cubic Si₂C (disilicon carbide) (#227), (0 0 1) facet, 8.1 Å thick film; PBE; work function: 3.97 eV
tetragonal lead titanate (#99), N_O defect (2-fold site), site fraction 1/18; PBE; net spin moment of the cell: 1 μB
monoclinic Ga₃AsBi₂ (#8); LDA; density of states within about 0.4 eV of the Fermi level: 0.096 states/eV per atom
Mo3WO8 (P-6m2); PET-OMAD-S+D3(BJ) (machine-learned potential); volume: 11.2 Å³ per atom
L12 Pd₃Pt; rSCAN; density of states within about 0.4 eV of the Fermi level: 1.476 states/eV per atom
WMoSeTe3 (Pm); rev-vdW-DF2 (remark: doubtful); mean electron mass: 0.53 electron masses
tetragonal HfCoNiSi₂ (#119), neutral V_Ni defect, simulation box of 25 atoms; PBEsol; mean outward shift of the defect site's first shell of neighbours: -0.308 Å; largest shift of a host atom: 0.309 Å
monoclinic TiVSi₄ (#11), W_V defect, site fraction 1/4; LAK; density of states within about 0.4 eV of the Fermi level: 0.432 states/eV per atom
Ag5Al (P2/m); PET-MAD-S 1.6 (machine-learned potential); energy of formation: 0.00 eV per atom
cubic Ru₂P (diruthenium phosphide) (#225), (1 1 1) facet, 6.3 Å thick film; PBEsol; density of states within about 0.2 eV of the Fermi level: 1.427 states/eV per atom
double perovskite BYNO, (1 1 0) facet, 9.0 Å thick film; LAK (remark: doubtful: it includes the strain energy of another functional's geometry); surface energy: 1.47 J/m²
tetragonal PaBr₄ (protactinium tetrabromide) (#141), neutral Paᵢ defect, simulation box of 30 atoms; PBEsol; calculated gap between filled and empty levels: 0.000 eV
trigonal HfSTe (#156), atomically thin sheet, thickness 1 layer; PBE+D3(BJ); mean distance to the nearest neighbour: 2.655 Å; height between the outermost atoms: 3.225 Å; lattice constant a: 3.759 Å
tetragonal Zr₂N (#136), (1 0 0) facet, 13.4 Å thick film; r2SCAN; calculated band gap: 0.00 eV
trigonal InGa₃Se₃S (#156), Zn_Ga defect (next to 1 In and 3 Se), site fraction 1/12; LDA (remark: doubtful: it includes the strain energy of another functional's geometry); substitution energy: 0.57 eV
Fe4Ni (I4/m); PBEsol; density of states within about 0.2 eV of the Fermi level: 1.039 states/eV per atom; spin polarisation near the Fermi level: -35.35 %; largest spin moment on one atom: 2.474 μB
PdNiIn3 (P3m1), (11-20) surface, 4.4 Å film; PBEsol; surface energy: 1.03 J/m²
Bi₂InSbTe₆, neutral V_Te defect (next to 2 Bi and 1 In) in a sheet, simulation box of 20 atoms; HSE06@PBE; calculated widest gap near the Fermi level: 0.601 eV; calculated gap between filled and empty levels: 0.601 eV
Hf2CN (R-3m); LDA; density of states within about 0.4 eV of the Fermi level: 0.220 states/eV per atom
orthorhombic NiSi (nickel monosilicide) (#59); PBEsol; density of states within about 0.2 eV of the Fermi level: 0.273 states/eV per atom; mean Fermi velocity: 5.899 10⁵ m/s
trigonal MgAl₂ (#164), (0001) facet, 14.3 Å thick film; PBE; density of states within about 0.2 eV of the Fermi level: 0.412 states/eV per atom
rhombohedral Pb₂CGe (#160); PET-OMat-S (machine-learned potential); volume: 23.1 Å³ per atom
orthorhombic Hg₂ZnSeTe₂ (#44); PET-MAD-S 1.6 (machine-learned potential); shear modulus (Hill average): 16.83 GPa; Young's modulus (Hill average): 44.85 GPa; Poisson's ratio (Hill average): 0.333; longitudinal speed of sound in a polycrystal: 3.062 km/s; transverse speed of sound in a polycrystal: 1.533 km/s; elastic Debye temperature: 163.1 K
w-BN (P63mc); HSE06; calculated widest gap near the Fermi level: 6.556 eV; calculated gap between filled and empty levels: 6.556 eV [lab value: BN (hexagonal, P63/mmc): band gap 6.4 eV (approximate)]
monoclinic HfZr₂TiSi₄ (#6), Ta_Zr defect (site 1 of 2), Ta doping level: 12.5%; PBE; density of states within about 0.4 eV of the Fermi level: 0.349 states/eV per atom
fluorite cadmium fluoride (#225); CHGNet 0.3.0 (machine-learned potential); volume: 13.8 Å³ per atom [lab value: volume 13.03 Å³/atom (diffraction)]
orthorhombic GeSi₅ (#44), (1 0 0) facet, H-capped slab of thickness 5.8 Å; HSEsol; calculated smallest direct gap: 2.143 eV
orthorhombic Rb₂NiTe₂ (#71), (0 1 0) facet, 8.2 Å thick film; PBE; surface energy: 0.28 J/m²
alpha-germanium nitride; PBE+D3; calculated widest gap near the Fermi level: 2.115 eV; calculated gap between filled and empty levels: 2.115 eV
berndtite (tin disulfide) (#164), atomically thin sheet, thickness 1 layer; r2SCAN; calculated band gap: 1.91 eV [lab value: SnS2 (P-3m1): band gap 2.27 eV (monolayer)]
orthorhombic Li₂AgCl₃ (#71), (0 1 0) facet, 13.1 Å thick film; PBE; calculated smallest direct gap: 2.885 eV
ZnSnAs2 (R3m); PBEsol; density of states within about 0.4 eV of the Fermi level: 0.097 states/eV per atom